DFT results

- PtNiGeSi (100) (Pmn2_1, No. 31), film thickness 3.6 Å: DFT (PBEsol) work function 4.85 eV
- In4TeSe2S (P3m1, No. 156): PBE+D3(BJ) shear modulus (Hill average) 13.86 GPa, Young's modulus (Hill average) 35.68 GPa, elastic constant C11 61.21 GPa, elastic constant C12 20.70 GPa
- PdSe2 (Pa-3, No. 205), neutral selenium interstitial, supercell size: 24 atoms, chemical potential limit: Pd-rich: DFT (PBEsol) formation energy 3.16 eV
- Ga4AlP5 (I-4, No. 82): DFT (PBE) hole mass (harmonic mean over directions) 0.232 m_e, shear modulus (Hill average) 50.36 GPa, Young's modulus (Hill average) 124.3 GPa, elastic constant C11 135.2 GPa, elastic constant C12 43.91 GPa
- MnGeCl6 (R3, No. 146), nanosheet, 2 monolayers: rev-vdW-DF2 largest spin moment on one atom 4.372 μB
- α-Al2O3 (R-3c), (0001) surface, 8.7 Å film: DFT (PBEsol) theoretical band gap 4.85 eV; vs observed: bulk Al2O3 (α, R-3c): band gap 8.7 eV (single crystal)
- CoNiSi4 (R-3m, No. 166), neutral cobalt antisite on the silicon site (10-fold site), 24-atom supercell: DFT-LDA mean outward shift of the defect site's first shell of neighbours -0.016 Å, largest shift of a host atom 0.050 Å
- Ir2PtPdSi4 (Pm, No. 6), neutral palladium interstitial, pure-element reservoirs, 32-atom supercell: MS2 (remark: doubtful: it includes the strain energy of another functional's geometry) formation energy 2.51 eV
- WMo3Se8 (P-6m2, No. 187), neutral selenium vacancy defect (site 1 of 4), pure-element reservoirs, 36-atom supercell: PET-OMat-S+D3(BJ) (machine-learned potential) formation energy 3.43 eV
- PtCu2Al6 (P-3m1): DFT (PBE) density of states within about 0.4 eV of the Fermi level 0.302 states/eV per atom
- orthorhombic CsPbBr3 (010) (Pnma, No. 62), film thickness 6.8 Å: DFT (PBEsol) theoretical band gap 3.42 eV
- Mo6RhNi (Pm-3, No. 200): DFT (PBE) lattice constant a 4.933 Å, density 10.20 g/cm³, mean distance to the nearest neighbour 2.522 Å, mean distance from Rh to its 12 nearest neighbours 2.763 Å
- NaLiO (P6_3/mmc, No. 194): HSE06@PBE theoretical widest gap near the Fermi level 4.424 eV, theoretical gap between filled and empty levels 4.424 eV
- cubic BaTiO3: PET-OMAD-S+D3(BJ) (machine-learned potential) volume 12.3 Å³/atom; vs observed: volume 13.61 Å³/atom (diffraction)
- Sc2InGaO6 (R3, No. 146), neutral scandium vacancy defect (site 1 of 2), 40-atom supercell: HSE06 hybrid DFT theoretical widest gap near the Fermi level 2.804 eV, theoretical gap between filled and empty levels 1.561 eV, net spin moment of the cell 3 μB, largest spin moment on one atom 0.582 μB
- TaNb2C3 (001) (I4/mmm, No. 139), film thickness 13.4 Å: DFT-LDA (remark: doubtful: it includes the strain energy of another functional's geometry) surface energy 1.80 J/m2
- rock-salt PbTe (001), film thickness 9.6 Å: DFT (PBE) electron affinity 3.79 eV; vs observed: PbTe (Fm-3m): electron affinity 4.6 eV (photoemission)
- Pt3TeSSe4 (Cm, No. 8): r2SCAN+rVV10 density of states within about 0.4 eV of the Fermi level 0.246 states/eV per atom
- α-MoSi2 (I4/mmm), (001) surface, 7.8 Å film: vdW-DF-cx (remark: doubtful: it includes the strain energy of another functional's geometry) surface energy 2.70 J/m2
- B4 MgSe (11-20), film thickness 8.4 Å: DFT-LDA (remark: doubtful: it includes the strain energy of another functional's geometry) surface energy 0.54 J/m2
- MgZnF4 (100) (P-42_1m, No. 113), film thickness 7.1 Å: DFT (PBE) electron affinity 4.28 eV
- In2GaAlN4 (Cm, No. 8): HSE06@PBE theoretical band gap 1.79 eV
- Ti2CN (11-20) (R-3m, No. 166), film thickness 9.0 Å: DFT (PBE) density of states within about 0.2 eV of the Fermi level 0.438 states/eV per atom
- Na2H6SnO6 (R-3, No. 148), nanosheet, 1-layer-thick film: DFT-LDA ionization energy 6.20 eV